First-principles data

We ran r²SCAN on Ni3AgSn2Sb (space group Cm, monoclinic) ((100)-plane biaxial strain: -3%) and found that its unit-cell parameter a is 12.48 Å, its b is 4.000 Å, its lattice parameter c is 4.901 Å, its calculated density is 9.016 g cm⁻³, its mean nearest-neighbour (NN) spacing is 2.511 Å and its minimum first-shell coordination distance d_min of Ni is 2.461 Å.

We ran HSE06+D3 on C10H5Cl2NO2 (space group P-1, triclinic) (at a pressure of 3 GPa) and found that its unit-cell parameter a is 7.152 Å, its b is 7.635 Å, its lattice parameter c is 8.435 Å, its calculated density is 2.013 g cm⁻³, its mean nearest-neighbour (NN) spacing is 1.237 Å and its minimum first-shell coordination distance d_min of H is 1.042 Å. In experiments on C10H5Cl2NO2 (P-1), a = 7.5, b = 8.402, c = 8.732 Å (single crystal, 173 K, single-crystal X-ray diffraction, on the paper's own axes).

We ran r²SCAN on Pt7Cu (space group Fm-3m, cubic) (at a pressure of 5 GPa) and found that its unit-cell parameter a is 7.765 Å, its calculated density is 20.27 g cm⁻³, its mean nearest-neighbour (NN) spacing is 2.745 Å, its minimum first-shell coordination distance d_min of Cu is 2.745 Å, its maximum first-shell bond length around copper is 2.745 Å and its ΔV/V is -1.804 %. Experimentally, Pt7Cu (Fm-3m) at ambient pressure has a = 7.789 Å (diffraction). Experimentally, Pt7Cu (kitagohaite, Ca7Ge type, Fm-3m) at ambient pressure has a density of 19.958 g/cm³ (calculated from X-ray cell).

When WInO4 (space group Cmmm) (+1% uniaxial strain along [010]) is calculated with r²SCAN, the unit-cell parameter a is 6.785 Å, the b is 7.077 Å, the lattice parameter c is 3.046 Å, the calculated density is 8.233 g cm⁻³, the mean nearest-neighbour (NN) spacing is 1.985 Å and the minimum first-shell coordination distance d_min of W is 1.900 Å.

We ran GGA-PBEsol on Ga2Al4N3As3 (space group P3m1, trigonal) (-1.6% strain applied along the [1-100] axis) and found that its unit-cell parameter a is 3.507 Å, its lattice parameter c is 17.91 Å, its calculated density is 4.427 g cm⁻³, its mean nearest-neighbour (NN) spacing is 2.076 Å, its minimum first-shell coordination distance d_min of As is 2.323 Å and its maximum first-shell bond length around arsenic is 2.466 Å.

When Ti2Cr2AlC3 (space group P63/mmc) is calculated with GGA-PBEsol, the unit-cell parameter a is 2.933 Å, the lattice parameter c is 22.54 Å, the calculated density is 5.196 g cm⁻³ and the mean nearest-neighbour (NN) spacing is 2.100 Å.

We ran HSE on IrSbTe (space group P2_13, cubic) and found that its unit-cell parameter a is 6.403 Å, its calculated density is 11.17 g cm⁻³, its mean nearest-neighbour (NN) spacing is 2.650 Å, its minimum first-shell coordination distance d_min of Ir is 2.643 Å and its maximum first-shell bond length around iridium is 2.663 Å. When it is measured, a = 6.397 Å (pyrite type, 298 K, ordered) and the density is 11.2 g/cm³ (pyrite type, 298 K, ordered, X-ray density).

We ran r²SCAN on Ca3Mg (space group Cmcm, orthorhombic) (-0.75% strain applied along the [001] axis) and found that its unit-cell parameter a is 4.041 Å, its b is 14.35 Å, its lattice parameter c is 10.54 Å, its calculated density is 1.571 g cm⁻³, its mean nearest-neighbour (NN) spacing is 3.431 Å and its minimum first-shell coordination distance d_min of Ca is 3.423 Å.

When Ba3As2S8 (space group P-3m1, trigonal) ((0001)-plane biaxial strain: +0.75%) is calculated with r²SCAN, the unit-cell parameter a is 6.832 Å, the lattice parameter c is 8.808 Å, the calculated density is 3.817 g cm⁻³, the mean nearest-neighbour (NN) spacing is 2.380 Å, the minimum first-shell coordination distance d_min of Ba is 3.040 Å and the maximum first-shell bond length around barium is 3.637 Å.

When AlAsSSe3 (space group P1, triclinic) (+1.6% strain applied along the [010] axis) is calculated with HSE, the unit-cell parameter a is 5.942 Å, the b is 6.115 Å, the lattice parameter c is 6.214 Å, the calculated density is 3.682 g cm⁻³, the mean nearest-neighbour (NN) spacing is 2.273 Å and the minimum first-shell coordination distance d_min of As is 2.189 Å.

We ran GGA-PBEsol on LaLuO3 (space group P3m1, trigonal) (-0.75% strain applied along the [11-20] axis) and found that its unit-cell parameter a is 3.761 Å, its lattice parameter c is 5.876 Å, its calculated density is 8.412 g cm⁻³, its mean nearest-neighbour (NN) spacing is 2.268 Å, its minimum first-shell coordination distance d_min of O is 2.144 Å and its maximum first-shell bond length around oxygen is 3.099 Å.

We ran GGA-PBEsol on VAg8 (space group I4/mmm, tetragonal) (FM) and found that its unit-cell parameter a is 8.578 Å, its lattice parameter c is 4.050 Å, its calculated density is 10.18 g cm⁻³ and its mean nearest-neighbour (NN) spacing is 2.844 Å.

When Hg2Zn5Te7 (space group I-4m2) is calculated with GGA-PBEsol, the unit-cell parameter a is 4.370 Å, the lattice parameter c is 43.53 Å, the calculated density is 6.477 g cm⁻³ and the mean nearest-neighbour (NN) spacing is 2.670 Å.

We ran r²SCAN on CrPt12Zn3 (space group P4/mmm, tetragonal) ((001)-plane biaxial strain: -0.5%) and found that its unit-cell parameter a is 3.876 Å, its lattice parameter c is 15.66 Å, its calculated density is 18.27 g cm⁻³, its mean nearest-neighbour (NN) spacing is 2.739 Å, its minimum first-shell coordination distance d_min of Zn is 2.737 Å and its maximum first-shell bond length around zinc is 2.786 Å.

When C2H2N2O (space group Pnma, orthorhombic) (at a pressure of 3 GPa) is calculated with HSE06+D3, the unit-cell parameter a is 8.376 Å, the b is 4.735 Å, the lattice parameter c is 6.852 Å, the calculated density is 1.712 g cm⁻³, the mean nearest-neighbour (NN) spacing is 1.117 Å and the minimum first-shell coordination distance d_min of C is 1.149 Å. When C2H2N2O (Pnma) is measured, a = 8.519, b = 5.427, c = 7.235 Å (single crystal, 293 K, single-crystal X-ray diffraction, on the paper's own axes).

When TaNi7 (space group Fm-3m, cubic) is calculated with r²SCAN, the unit-cell parameter a is 7.133 Å, the calculated density is 10.83 g cm⁻³ and the mean nearest-neighbour (NN) spacing is 2.522 Å.

When PdPtB (space group P2/m) (+0.75% biaxial strain in the (001) plane) is calculated with r²SCAN, the unit-cell parameter a is 4.567 Å, the b is 3.225 Å, the lattice parameter c is 5.282 Å, the calculated density is 13.34 g cm⁻³, the mean nearest-neighbour (NN) spacing is 2.120 Å and the minimum first-shell coordination distance d_min of B is 2.101 Å.

We ran r²SCAN on Ti6C3S2 (space group C2/m, monoclinic) ((100)-plane biaxial strain: -2%) and found that its unit-cell parameter a is 5.547 Å, its b is 9.305 Å, its lattice parameter c is 5.753 Å, its calculated density is 4.549 g cm⁻³, its mean nearest-neighbour (NN) spacing is 2.152 Å and its minimum first-shell coordination distance d_min of C is 2.093 Å.

We ran r²SCAN on Y6RuO12 (space group R-3, rhombohedral) and found that its unit-cell parameter a is 9.737 Å, its lattice parameter c is 9.323 Å, its calculated density is 5.378 g cm⁻³ and its mean nearest-neighbour (NN) spacing is 2.095 Å.

We ran r²SCAN on IrNi2AgO6 (space group R3, rhombohedral) (remark: doubtful) and found that its unit-cell parameter a is 5.137 Å, its lattice parameter c is 13.94 Å, its calculated density is 8.034 g cm⁻³ and its mean nearest-neighbour (NN) spacing is 1.973 Å.

We ran HSE on SnPb2TeO4Br2 (space group Amm2) (+2.4% biaxial strain in the (100) plane) and found that its unit-cell parameter a is 5.498 Å, its b is 5.810 Å, its lattice parameter c is 13.32 Å, its calculated density is 6.905 g cm⁻³, its mean nearest-neighbour (NN) spacing is 2.388 Å and its minimum first-shell coordination distance d_min of Te is 1.995 Å.

We ran GGA-PBEsol on NpNi2 (space group R-3m, rhombohedral) (+1% strain applied along the [0001] axis) and found that its unit-cell parameter a is 4.853 Å, its lattice parameter c is 12.25 Å, its calculated density is 14.14 g cm⁻³, its mean nearest-neighbour (NN) spacing is 2.571 Å, its minimum first-shell coordination distance d_min of Ni is 2.427 Å and its maximum first-shell bond length around nickel is 2.476 Å.

We ran r²SCAN on BaCaGeS4 (space group P2_1/m, monoclinic) (-2% strain applied along the [100] axis) and found that its unit-cell parameter a is 6.520 Å, its b is 6.783 Å, its lattice parameter c is 8.456 Å, its calculated density is 3.530 g cm⁻³, its mean nearest-neighbour (NN) spacing is 2.413 Å and its minimum first-shell coordination distance d_min of Ca is 2.827 Å.

We ran GGA-PBEsol on Pt5Ni2 (space group I4/mmm, tetragonal) (+1.5% strain applied along the [110] axis) and found that its unit-cell parameter a is 2.754 Å, its lattice parameter c is 25.46 Å, its calculated density is 18.80 g cm⁻³, its mean nearest-neighbour (NN) spacing is 2.596 Å, its minimum first-shell coordination distance d_min of Pt is 2.565 Å and its maximum first-shell bond length around platinum is 3.100 Å.

When Rh2Pt3Cu2 (space group R3m, rhombohedral) (at a pressure of 8 GPa) is calculated with r²SCAN, the unit-cell parameter a is 2.694 Å, the lattice parameter c is 45.25 Å, the calculated density is 16.08 g cm⁻³, the mean nearest-neighbour (NN) spacing is 2.595 Å, the minimum first-shell coordination distance d_min of Rh is 2.570 Å and the maximum first-shell bond length around rhodium is 2.721 Å.

We ran r²SCAN on CoPdNi2Si4 (space group Pm) and found that its unit-cell parameter a is 5.291 Å, its b is 3.260 Å, its lattice parameter c is 5.803 Å, its calculated density is 6.555 g cm⁻³, its mean nearest-neighbour (NN) spacing is 2.288 Å and its lattice parameter β (conventional cell) is 90.39 degrees.

When C4H4N2O3 (space group P-1, triclinic) (at a pressure of 3 GPa) is calculated with HSE06+D3, the unit-cell parameter a is 4.391 Å, the b is 6.871 Å, the lattice parameter c is 6.924 Å, the calculated density is 2.051 g cm⁻³, the mean nearest-neighbour (NN) spacing is 1.121 Å and the minimum first-shell coordination distance d_min of N is 1.034 Å. In experiments on C4H4N2O3 (P-1), a = 4.62, b = 7.049, c = 7.345 Å (single crystal, 150 K, single-crystal X-ray diffraction, on the paper's own axes).

When Mg2CuInSe4 (space group P1, triclinic) (Cm-ordered, unlike-pair fraction 54%) is calculated with r²SCAN, the unit-cell parameter a is 4.173 Å, the b is 7.167 Å, the lattice parameter c is 7.932 Å, the calculated density is 4.430 g cm⁻³ and the mean nearest-neighbour (NN) spacing is 2.494 Å.

When Li9BiSb2 (space group Immm, orthorhombic) ((001)-plane biaxial strain: -1.5%) is calculated with HSE, the unit-cell parameter a is 4.578 Å, the b is 6.454 Å, the lattice parameter c is 13.97 Å, the calculated density is 4.143 g cm⁻³, the mean nearest-neighbour (NN) spacing is 2.793 Å and the minimum first-shell coordination distance d_min of Li is 2.780 Å.

We ran GGA-PBEsol on CrNi3 (space group Pmmm, orthorhombic) ((001)-plane biaxial strain: +1%) and found that its unit-cell parameter a is 2.469 Å, its b is 3.549 Å, its lattice parameter c is 4.838 Å, its calculated density is 8.932 g cm⁻³, its mean nearest-neighbour (NN) spacing is 2.409 Å and its minimum first-shell coordination distance d_min of Ni is 2.398 Å.

We ran r²SCAN on In4Al2N3As3 (space group P3m1, trigonal) and found that its unit-cell parameter a is 3.791 Å, its lattice parameter c is 18.96 Å, its calculated density is 5.491 g cm⁻³, its mean nearest-neighbour (NN) spacing is 2.218 Å, its minimum first-shell coordination distance d_min of N is 1.841 Å and its maximum first-shell bond length around nitrogen is 2.267 Å.

When Sc5BiSe4 (space group Immm, orthorhombic) is calculated with r²SCAN, the unit-cell parameter a is 3.942 Å, the b is 5.600 Å, the lattice parameter c is 19.68 Å, the calculated density is 5.730 g cm⁻³, the mean nearest-neighbour (NN) spacing is 2.739 Å and the minimum first-shell coordination distance d_min of Bi is 2.800 Å.